Calculated properties

Al2N6Sc3Y (C2), Cd_Al (6-fold site), 1 in 6
functional: PBE0
theoretical HOMO-LUMO gap: 0.000 eV

Hg4S3Te (P-43m), Bi_Te, 1 in 4
functional: r2SCAN
theoretical HOMO-LUMO gap: 0.000 eV

Ge5Si3 (P3m1), Al_Ge (site 5 of 5), 1 in 20
functional: GFN1-xTB (tight binding)
theoretical HOMO-LUMO gap: 0.000 eV

MoSe4W (Pmmn), Bi_Se (next to 2 Mo and 1 W), 12.5% Bi
functional: r²SCAN+rVV10
theoretical HOMO-LUMO gap: 0.000 eV

GeSi (Cm), As_Ge (site 3 of 5), 20% As
functional: PBE
theoretical HOMO-LUMO gap: 0.000 eV

S3SeW2 (P3m1), Cl_Se, 1 in 4
functional: GFN1-xTB (tight binding)
theoretical HOMO-LUMO gap: 0.000 eV

Pb3Hf3N8 (Imm2)
functional: r2SCAN
theoretical HOMO-LUMO gap: 0.117 eV

Na4SnO4 (sodium orthostannate) (P-1), V_Sn (q = 0), 36-atom cell
functional: B3LYP
theoretical HOMO-LUMO gap: 2.496 eV
total spin magnetic moment of the cell: 4 μ_B
largest single-site spin moment (m_max): 0.894 μ_B

CdHg2Te3 (P3m1), As_Te (next to 1 Cd and 3 Hg), 1 in 12
functional: r2SCAN
theoretical HOMO-LUMO gap: 0.000 eV

Al2Ga3InN6 (P-4m2), Hg_In, 1 in 4
functional: PBEsol
theoretical HOMO-LUMO gap: 0.000 eV

CoF4Ni (Cmmm), V_F (q = 0) (next to 1 Co and 2 Ni), 24-atom cell
functional: PBE
remark: doubtful
theoretical HOMO-LUMO gap: 0.032 eV

MoSSe (P3m1)
functional: optB88-vdW
theoretical HOMO-LUMO gap: 0.171 eV

B20 cobalt monogermanide
functional: HSE06
remark: doubtful: the step to a band edge, which was taken from another method's bands, may not hold here
theoretical HOMO-LUMO gap: 0.000 eV

NiAlF5 (C2/m), Ge substituting for Al, 1 in 4
functional: HSEsol
theoretical HOMO-LUMO gap: 0.048 eV
total spin magnetic moment of the cell: 0.986 μ_B
largest single-site spin moment (m_max): 1.812 μ_B

LiMnNbO4 (P4_322), N_O (site 1 of 2), 1 in 16
functional: HSE06
theoretical HOMO-LUMO gap: 1.299 eV
total spin magnetic moment of the cell: 19 μ_B
largest single-site spin moment (m_max): 4.538 μ_B

phenacite-type germanium(IV) nitride, V_Ge (q = 0), 28-atom cell
functional: PBEsol0
theoretical HOMO-LUMO gap: 1.988 eV
total spin magnetic moment of the cell: 4 μ_B
largest single-site spin moment (m_max): 0.669 μ_B

In3Al2P2As3 (Cm)
functional: PBEsol
theoretical HOMO-LUMO gap: 0.187 eV

AlSbSe3 (P3m1), Ti_Sb, 14.3% Ti
functional: HSEsol
theoretical HOMO-LUMO gap: 1.377 eV

GeSi2Sn (P-4m2)
functional: AM05
theoretical HOMO-LUMO gap: 0.100 eV

Pb5S4Se3Sn2 (Imm2), P_S (site 3 of 4), 12.5% P
functional: r2SCAN
theoretical HOMO-LUMO gap: 0.000 eV

Hg2SeTe (R3m), Cu_Hg (next to 3 Se and 1 Te), 1 in 14
functional: r2SCAN
theoretical HOMO-LUMO gap: 0.000 eV

In4PN3 (P-43m), Ge substituting for P, 1 in 4
functional: PBE+D3
theoretical HOMO-LUMO gap: 0.000 eV

B20 ruthenium monosilicide, Al_Ru, 25% Al
functional: TPSS
theoretical HOMO-LUMO gap: 0.000 eV

cubic SrTiO3 (Pm-3m), Ni substituting for Ti, 1 in 8
functional: LDA
remark: doubtful
theoretical HOMO-LUMO gap: 0.270 eV

beta-gallium(II) selenide, Cl_Se, under +2.4% of biaxial strain in the (0001) plane, 1 in 16
functional: PBEsol+D3(BJ)
theoretical HOMO-LUMO gap: 0.000 eV

CuInO2 (P63/mmc), Sn substituting for In, under -3.6% of biaxial strain in the (0001) plane, 25% Sn
functional: r²SCAN+rVV10
theoretical HOMO-LUMO gap: 0.000 eV

C5Ge2Si3 (R3m)
functional: PBEsol
theoretical HOMO-LUMO gap: 0.127 eV

Ce2S2Te (P-3m1), S_Te (q = 0), 30-atom cell
functional: PBE
theoretical HOMO-LUMO gap: 0.000 eV

GaInN2 (P3m1), P_N (next to 1 Ga and 3 In), 1 in 18
functional: PBE
theoretical HOMO-LUMO gap: 0.000 eV
theoretical max. energy gap near EF: 0.422 eV
expt.: In0.5Ga0.5N (alloy, wurtzite, P63mc): band gap = 1.75 eV (film, 295 K, optical absorption)

NbAs (niobium monoarsenide) (I4_1md), Mo_Nb, 1 in 18
functional: PBEsol
theoretical HOMO-LUMO gap: 0.000 eV

Mo2SeTe3 (P3m1), As_Te (site 1 of 3), under +1.5% of biaxial strain in the (0001) plane, 8.33% As
functional: LDA
theoretical HOMO-LUMO gap: 0.000 eV

Ge2STe (Cm), Sb_Ge (site 1 of 2), 1 in 18
functional: AM05
theoretical HOMO-LUMO gap: 0.000 eV